First-principles data

## cubic Co6BSn2 (#225)
HSE results
calculated energy band gap: 0.00 eV

## orthorhombic AsO2 (#62)
rev-vdW-DF2 results
calculated energy band gap: 3.46 eV

## rhombohedral CuNiLa2O6 (#148)
HSE results
calculated energy band gap: 0.00 eV

## monoclinic ordered Ti5Ta0.5Nb0.5 (#12)
r²SCAN results
calculated energy band gap: 0.00 eV

## trigonal PdCo6Fe (#156), (11-20) surface plane, 6.3-Å-thick slab
r²SCAN results
calculated energy band gap: 0.00 eV

## trigonal Pd2LaBaP2 (#164), (11-20) surface plane, 8.4-Å-thick slab
r2SCAN+SOC results
calculated energy band gap: 0.00 eV

## Ti2CoNi2Si4 (P3m1)
HSE results
calculated energy band gap: 0.00 eV

## Pd8SbP2 (C2/m)
GGA-PBEsol results
calculated energy band gap: 0.00 eV

## cubic CaRa2SeO6 (#225), (110) surface plane, 8.8-Å-thick slab
HSE results
calculated energy band gap: 2.97 eV

## tetragonal Rh2KP2 (#139), (100) surface plane, 3.9-Å-thick slab
HSE results
calculated energy band gap: 0.00 eV

## double perovskite OsFeCa2O6 (#14), (010) surface plane, 5.5-Å-thick slab
HSE results
remark: doubtful
calculated energy band gap: 2.17 eV
experiment: bulk OsFeCa2O6 (P21/c): band gap = 1.2 eV

## orthorhombic ordered Ge2.5Si1.5C (#44), (010) surface plane, 7.3-Å-thick slab
HSE results
calculated energy band gap: 0.00 eV

## monoclinic AuKCl4 (#14)
HSE results
calculated energy band gap: 2.89 eV

## CaNi4Sn2 (I4/mcm), (101) surface, 8.1 Å film
HSEsol results
calculated energy band gap: 0.00 eV

## rhombohedral NiPtFe2 (#166), (11-20) surface plane, 5.2-Å-thick slab
GGA-PBEsol results
calculated energy band gap: 0.00 eV

## tetragonal Ni2Mn (#141), (001) surface plane, 10.8-Å-thick slab
HSE results
calculated energy band gap: 0.00 eV

## orthorhombic Al2GaPAs2 (#71), (001) surface plane, 22.7-Å-thick slab
r²SCAN results
calculated energy band gap: 0.00 eV

## monoclinic ZnCdMgSeS2 (#5)
SOGGA11-X results
calculated energy band gap: 4.60 eV

## tetragonal Ti6C2N (#136)
HISS results
calculated energy band gap: 0.00 eV

## orthorhombic InV5B2 (#71)
HSE results
calculated energy band gap: 0.00 eV

## monoclinic SnNbS2Se2 (#12), sheet, 1L
r2SCAN+D3(BJ) results
calculated energy band gap: 0.00 eV

## trigonal Au2Pt7 (#162)
HSE results
calculated energy band gap: 0.00 eV

## rhombohedral Al4Ni2Co (#166), (0001) surface plane, 19.4-Å-thick slab
GGA-PBEsol results
calculated energy band gap: 0.00 eV

## orthorhombic SnHfGe2O8 (#44), (100) surface plane, 9.8-Å-thick slab
r2SCAN+D3(BJ) results
calculated energy band gap: 1.61 eV

## monoclinic ZrInAgTe3 (#11), (010) surface plane, 4.1-Å-thick slab
HISS results
calculated energy band gap: 1.80 eV

## orthorhombic TaTi3C3 (#63)
HSE results
calculated energy band gap: 0.00 eV

## orthorhombic Y2CaSe4 (#74), (110) surface plane, 5.8-Å-thick slab
GGA-PBEsol results
calculated energy band gap: 1.99 eV

## rhombohedral AgRbF2 (#166)
r²SCAN results
calculated energy band gap: 3.09 eV

## monoclinic Ag2GeS3 (#9), (010) surface plane, 18.1-Å-thick slab
HSEsol results
calculated energy band gap: 1.84 eV
experiment: bulk Ag2GeS3 (Cmc21): band gap = 1.98 eV (optical absorption edge)

## tetragonal ordered In0.8Ga0.2As (#82), (100) surface plane, 19.0-Å-thick slab
HSE results
calculated energy band gap: 1.23 eV
experiment: In0.8Ga0.2As (alloy, zinc blende, F-43m): band gap = 0.56 eV (film, 77 K, photoluminescence)

## Mn5FeCo6 (Cmmm), (010) surface, 11.9 Å film
HISS results
calculated energy band gap: 0.00 eV

## HfNH (F-43m), (110) surface, 7.0 Å film
sX-LDA results
calculated energy band gap: 2.32 eV